First-principles data

| Crystal | Space group | System | Method | Remark | Result | lab value |
|---|---|---|---|---|---|---|
| Lu3ScHf2C4 | C2 | - | r2SCAN meta-GGA | - | mean atomic volume 16.4 Å3/atom | - |
| MgCdHg4Te6 | P3m1 | - | HSE06 hybrid DFT | - | calculated band gap Eg 0.41 eV | - |
| LaH2Br | R-3m | at 1.5 gigapascals | r2SCAN+D3(BJ) | - | lowest q = 0 optical phonon frequency ν_opt (minus sign if imaginary) 45.65 cm^-1 | - |
| YPd3Ga4 | P4/mmm | - | r2SCAN+SOC | - | E_f -0.64 eV/atom | - |
| double perovskite Ba2ScNbO6 | Fm-3m | - | SevenNet-l3i5 (machine-learned potential) | - | E_f -3.07 eV/atom | - |
| GaAl2PBi2 | Imm2 | - | PET-MAD-S 1.6 (machine-learned potential) | - | mean atomic volume 27.8 Å3/atom | - |
| K2NiF4-type Sr2MnO4 | - | under biaxial strain of -1.2% in the (100) plane | r2SCAN meta-GGA | not the ground state; without LO-TO splitting | highest Γ-point phonon frequency 568 cm^-1 | - |
| Si3Se4 | Pbam | - | vdW-DF3-opt1 | doubtful: it relaxed to a cell whose proportions differ from the given one's by over 8%; without LO-TO splitting | highest Γ-point phonon frequency 374 cm^-1 | - |
| ZrWTiN2 | Cc | - | PBEsol+DMFT | - | maximum dynamically screened moment of a d shell in the paramagnetic state 0.000 Bohr magnetons; max. instantaneous d moment 1.477 Bohr magnetons; quasiparticle mass renormalization 1.064 | - |
| Ba4HfGe3O12 | P4/mmm | - | GGA-PBEsol | - | arithmetic mean of the Voigt and Reuss shear moduli 112.2 GPa; isotropic Young's modulus in the Voigt–Reuss–Hill (VRH) scheme 275.1 GPa; Poisson's ratio (Hill) 0.227; speed of sound (longitudinal, polycrystalline) 6.472 km/s; polycrystalline transverse sound velocity 3.849 km/s | - |
| Cd2PbS2Te | P3m1 | - | r2SCAN meta-GGA | - | E_f -0.58 eV/atom | - |
| CsMgRhCl6 | P312 | - | BEEF-vdW | doubtful | orientationally averaged effective hole mass (harmonic average) 5.765 mₑ | - |
| CaZrP | P4/nmm | - | DFT-LDA | - | density of states N(E) averaged over approximately EF ± 0.2 eV 0.354 states/eV per atom | - |
| CaMg3Ta2N6 | P1 | - | GGA-PBEsol | - | polycrystalline transverse sound velocity 2.824 km/s; Debye temperature from elastic constants 392.4 K | - |
| K2PdCl4 | P4/mmm | - | PET-MAD-S 1.6+D3(BJ) (machine-learned potential) | - | mean atomic volume 28.0 Å3/atom | volume = 28.77 Å³/atom (diffraction) |
| MoMnFeAl | P4mm | +2.4% biaxial strain in the (100) plane | MS1 | - | density of states N(E) averaged over approximately EF ± 0.2 eV 0.345 states/eV per atom; ⟨vF⟩ 2.996 10⁵ m/s; ΔE vs. the undeformed cell 19.40 meV per atom; mean in-plane stress (negative in compression) 10.06 GPa | - |